DFT results

GGA-PBEsol run on ThAu (No. 63) finished: cell volume per atom = 25.1 A^3/atom
PET-OMat-S (machine-learned potential) run on TiTaCo₂Al₈ (No. 44), +2% isotropic strain within the (001) plane finished: E(ε) − E(0) = 8.195 meV/atom, average of the two in-plane principal stresses (tension taken as positive) = 4.204 GPa
GGA-PBEsol run on Zn₂InGaO₅ (No. 194), -1.5% isotropic strain within the (0001) plane finished: average electron effective mass = 0.19 m0; vs experimental value: unstrained Zn2InGaO5 (P63/mmc): electron mass 0.2 m_e (Seebeck coefficient against carrier density)
GGA-PBEsol run on Fe₂Ni (No. 164), +1.5% isotropic strain within the (101̄0) plane finished: net magnetic moment μ = 1.91 Bohr magnetons per atom
PET-MAD-S 1.6 (machine-learned potential) run on MoRu₉ (No. 187) finished: enthalpy of formation = 0.02 eV per atom
GGA-PBE run on BiSb (No. 216) finished: density of states N(E) averaged over approximately E_F ± 0.2 eV = 0.493 states/eV per atom, relative energy E_rel (reference: R3m structure) = 236.3 meV/atom
GGA-PBEsol run on LaY3O6 (R3), +2.4% biaxial strain in the (0001) plane finished: cell volume per atom = 15.2 A^3/atom
GGA-PBE run on Fe₇Co (No. 65) finished: cell volume per atom = 11.4 A^3/atom
r2SCAN+D4 run on KCu3O2 (R-3m) (remark: doubtful: it includes the strain energy of another functional's geometry) finished: enthalpy of formation = -0.69 eV per atom
GGA-PBE run on SnSi₃O₈ (No. 71) finished: directionally averaged hole effective mass (harmonic mean) = 1.397 m0, total-energy difference E − E(ordered Cmmm) = 7.993 meV/atom
GGA-PBEsol run on rock-salt HfN (No. 225) finished: density of states N(E) averaged over approximately E_F ± 0.2 eV = 0.299 states/eV per atom, average electron speed at the Fermi level = 11.08 10⁵ m/s, VRH shear modulus G = 168.8 GPa, aggregate Young's modulus Y (VRH) = 425.2 GPa, C11 = 652.7 GPa, C12 = 115.1 GPa; vs experimental value: shear modulus 174 GPa (rock salt), Young's modulus 420 GPa (ceramic, 298 K, stoichiometric, porosity unknown), C11 679 GPa (rock salt), C12 119 GPa (rock salt)
r²SCAN run on Zr4CN3 (Pm-3m) finished: cell volume per atom = 12.3 A^3/atom
GGA-PBEsol run on Ag₂S (No. 63) finished: maximum first-shell bond length around sulfur = 2.636 Å
GGA-PBEsol run on GaSe, sheet, constrained to the GaTe lattice finished: theoretical energy gap = 0.32 eV
EAM (force field) run on FePtNi₂ (No. 225) finished: VRH shear modulus G = 60.29 GPa, aggregate Young's modulus Y (VRH) = 164.8 GPa, C11 = 235.4 GPa, C12 = 190.7 GPa, C44 = 114.0 GPa, isotropic Poisson ratio (VRH) = 0.366
MACE-MPA-0 (machine-learned potential) run on HfTiN (No. 31), +1.2% [010] uniaxial strain finished: cell volume per atom = 14.0 A^3/atom